First-principles data

With r2SCAN+rVV10, we obtain for CaGa2O4 (calcium gallium oxide) (Fd-3m) a formation energy from the elements of -2.4 eV atom⁻¹.
With r2SCAN+U, we obtain for Sc2V5O8 (scandium vanadium oxide) (P2) a D_calc of 4.86 g/cc.
With r2SCAN, we obtain for CaGeN2 (I-42d) a D_calc of 4.45 g/cc and a cohesive energy of the solid of 4.68 eV atom⁻¹.
With r2SCAN, we obtain for Cu2Mg3Ni2O8 (copper magnesium nickel oxide) (P-1) a formation energy from the elements of -1.7 eV atom⁻¹.
Calculations on La2NiScO6 (P21/c) (double counting: following, kelvin: 600) with PBEsol+DMFT at 600 K, paramagnetic yield a paramagnetic bandgap Eg calculated with DMFT of 0.4 eV, a maximum persistent local magnetic moment along one axis in the paramagnetic state (DMFT) of 1.0 μB and a largest DMFT instantaneous local moment m_inst along the spin quantisation axis of 1.33 μB.
Calculations on HfNiAl (P-62m) with r2SCAN yield a D_calc of 9.48 g/cc, an energy relative to competing phases of -76 meV atom⁻¹, a cohesive energy of the solid of 5.54 eV atom⁻¹ and a density of states at the Fermi energy of 0.30 per eV per atom.
Calculations on Tl2TeCl4 (P4/mmm) with r2SCAN+rVV10 yield a D_calc of 5.10 g/cc, an energy relative to competing phases of 76 meV atom⁻¹ and a cohesive energy of the solid of 2.72 eV atom⁻¹.
With HSE06, we obtain for the Cs-Pb compound CsPb (C2/c) a theoretical energy band gap of 1.0 eV.
Experimentally, ZrCo3B2 (P6/mmm) has a volume of 10.39 Å³/atom (diffraction). With PBE, we obtain for ZrCo3B2 (zirconium cobalt boride) (P6/mmm) an atomic volume of 10 Å³ per atom.
With r2SCAN+rVV10, we obtain for W3ReC3 (tungsten rhenium carbide) (P6_3mc) an atomic volume of 11 Å³ per atom.
Calculations on KPt2Ge2 (potassium platinum germanide) (I4/mmm) with r2SCAN yield a net magnetization of 0.0 μB per atom.
Calculations on UOsIrSi2 (P4/nmm) with r2SCAN yield a D_calc of 13.39 g/cc, an energy relative to competing phases of 62 meV atom⁻¹, a cohesive energy of the solid of 6.80 eV atom⁻¹ and a density of states at the Fermi energy of 0.68 per eV per atom.